DFT results

Calculations on AgAsS2 [R-3m, No. 166] with PBE yield a lowest zone-center optical phonon frequency (negative if imaginary) of -46.01 cm⁻¹.
With HSE06, we obtain for rutile TiO2 [P4_2/mnm, No. 136] a calculated bandgap of 3.39 eV. In experiments on TiO2 (P42/mnm), the band gap is 3.05 eV (rutile).
Calculations on Pb2ZrHfO6 [R3m, No. 160] (uniaxial [0001] strain of -0.8%) with PBE yield a strain energy of 0.527 meV atom⁻¹ and a σ_uniaxial (tensile > 0) of -1.193 GPa.
With PBE, we obtain for MoSb [P-6m2, No. 187] a mass density of 9.052 g cm⁻³, a mean NN distance of 2.741 Å, an a-axis length of 3.577 Å, a c of 3.604 Å and an average of the 6 shortest interatomic distances from the Sb site of 2.741 Å.
With PET-OMat-S (machine-learned potential), we obtain for PbVN2F2 [Pm, No. 6] a lowest zone-center optical phonon frequency (negative if imaginary) of -86.25 cm⁻¹.
Calculations on Li2Pb [Fd-3m, No. 227] with PET-OMat-S (machine-learned potential) yield a lowest zone-center optical phonon frequency (negative if imaginary) of 53.40 cm⁻¹.
Calculations on Ca2BiTaO6 [I4/m, No. 87] (pressure: 2 GPa) with LDA yield a mean atomic volume of 13.4 A^3/atom.
Calculations on mitrofanovite Pt3Te4 [R-3m] (+1% biaxial strain in the (0001) plane) with PBE+D3(BJ) yield a mean atomic volume of 23.2 A^3/atom. Experimentally, unstrained Pt3Te4 (R-3m) has a volume of 23.21 Å³/atom (diffraction).
Calculations on SnSi4C5 [P3m1] with GW (G0W0@PBE) yield a calculated bandgap of 1.69 eV.
Calculations on Au3Ag2 [P4/mmm, No. 123] with SCAN yield a mean atomic volume of 17.2 A^3/atom.
Calculations on GeSi2O6 [C222, No. 21] (pressure: 8 GPa) with HSE06@PBE yield a calculated lowest direct bandgap of 6.710 eV.
With PET-OMAD-S (machine-learned potential), we obtain for defect stannite ZnIn2Se4 a mean atomic volume of 26.6 A^3/atom. As measured, ZnIn2Se4 (I-4) has a volume of 26.60 Å³/atom (diffraction).
Calculations on zincblende SnS with LDA yield an energy difference ΔE with respect to the Pnma phase of 409.1 meV atom⁻¹.
With AM05, we obtain for Cd2SnSiO6 [R3, No. 146] a calculated bandgap of 1.59 eV.
Calculations on CoNi2Cu2 [R3m, No. 160] with EAM (force field) (remark: without LO-TO splitting) yield a highest Γ-point phonon frequency of 295 cm⁻¹.
With WC, we obtain for HfZr2TiO8 [I-4] a harmonic mean of the directional hole effective masses of 1.549 m_e.